DFT results

| Crystal | Space group | Case | Theory | Remark | Result | observed |
|---|---|---|---|---|---|---|
| Y3ZnGa2 | - | (110) film, about 10 Å thick | SG4 | - | DOS near E_F (about ±0.2 eV) 0.719 states/eV per atom | - |
| orthorhombic Fr₂GeAs₂ | Ibam, orthorhombic | - | PBEsol | - | polycrystalline shear wave velocity 1.070 km s⁻¹; Debye temperature from elastic constants 106.8 K | - |
| tetragonal Ti₅MoZn₄ | P4/mmm, tetragonal | (110) slab, 4.5 Å film | HISS | - | calculated band-gap energy 0.00 eV | - |
| cubic ordered Sr₀.₁₂₅Ca₀.₈₇₅ | Fm-3m, cubic | La_Sr, 1 in 4 | HSE06 | doubtful: it includes the strain energy of another functional's geometry | substitution energy 0.24 eV | - |
| BaNi2P2O8 | R-3 | Ge substituting for P, 1 in 8 | HSE06 | not the ground state; doubtful: it includes the strain energy of another functional's geometry | substitution energy 5.76 eV | - |
| tetragonal LaRh₄Sn₆ | I-42m, tetragonal | (001) slab, 9.6 Å film | PBEsol | - | work function φ 4.53 eV | - |
| tetragonal Ba₃AsClBr₂ | P4/mmm, tetragonal | - | DD-r2SCANH | - | calculated band-gap energy 2.09 eV | - |
| orthorhombic Ba₂Rh₅Ge₄ | Fmmm, orthorhombic | Rh_Ge⁰, 33-atom cell | PBEsol | - | DOS near E_F (about ±0.4 eV) 0.449 states/eV per atom | - |
| Cs2MnSnTe4 | Fddd | (001) surface, 12.7 Å film | HISS | - | E_vac − E_VBM 5.03 eV | - |
| orthorhombic ordered SnS₀.₅SeTe₀.₅ | Imm2, orthorhombic | Sb_Sn (next to 1 S, 3 Se and 2 Te), 1 in 12 | PBEsol | - | DOS near E_F (about ±0.4 eV) 0.219 states/eV per atom | - |
| rhombohedral Sb₂SSe₂ | R-3m, rhombohedral | - | HSEsol | - | calculated lowest direct band-gap energy E_dir 0.306 eV | Sb2SSe2 (alloy, Pnma): band gap 1.25 eV (nanostructure, optical absorption) |
| Nb5Ge3 | Fmmm | Ir substituting for Ge (10-fold site), 1 in 12 | HSE06 | - | DOS near E_F (about ±0.4 eV) 0.340 states/eV per atom | - |
| trigonal Hf₂NbS₃Te₃ | P3m1, trigonal | Sb_Te (site 2 of 3), 1 in 12 | r2SCAN+D3(BJ) | - | DOS near E_F (about ±0.4 eV) 0.423 states/eV per atom | - |
| cubic TaRu₂Fe | Fm-3m, cubic | - | TM | - | DOS near E_F (about ±0.4 eV) 0.618 states/eV per atom; spin polarization near the Fermi level -28.10 %; largest atomic spin magnetic moment 3.247 μ_B | - |
| cubic FeCoNiAl | F-43m, cubic | Ru_Co, 1 in 8 | HSE06 | - | DOS near E_F (about ±0.4 eV) 0.298 states/eV per atom; spin polarization near the Fermi level -35.84 %; largest atomic spin magnetic moment 3.501 μ_B | - |
| rhombohedral Ti₈PbSi₃N₄ | R-3m, rhombohedral | - | MACE-MPA-0 (machine-learned potential) | - | ΔH_f -1.11 eV atom⁻¹ | - |
| TiCo2Sn | P4/mmm | (110) surface, 6.5 Å film | PBEsol | - | surface energy 1.22 J m-2 | - |
| monoclinic MgIrP | P2₁/c, monoclinic | Fe_Ir, 1 in 8 | r2SCAN | - | substitution energy 1.38 eV | - |
| monoclinic ordered Hf₁.₅Zr₀.₅O | C2/m, monoclinic | - | PBEsol | - | isotropic aggregate V_P 5.228 km s⁻¹; polycrystalline shear wave velocity 3.060 km s⁻¹; Debye temperature from elastic constants 408.9 K | - |
| rhombohedral BaSrMgPd | R3m, rhombohedral | (11-20) slab, 11.4 Å film | PBEsol | - | surface energy 0.46 J m-2 | - |
| tetragonal V₄Co₅Sb₅ | I-4, tetragonal | Hf_V, 1 in 8 | AM05 | doubtful: it includes the strain energy of another functional's geometry | substitution energy -0.38 eV | - |
| monoclinic TiWO₅ | Cm, monoclinic | (010) slab, 9.4 Å film | HSE06 | - | mean nearest-neighbor separation 1.763 Å; geometric slab thickness excluding atomic radii 8.297 Å; smallest interatomic separation 1.655 Å | - |
| tetragonal La₄AsTe₇ | P-4m2, tetragonal | Teᵢ⁰, 24-atom cell | r2SCAN | doubtful | DOS near E_F (about ±0.4 eV) 0.283 states/eV per atom | - |
| tetragonal Mg₉In₂Al | P4/mmm, tetragonal | Nᵢ⁰, 48-atom cell | LDA | - | DOS near E_F (about ±0.4 eV) 0.413 states/eV per atom | - |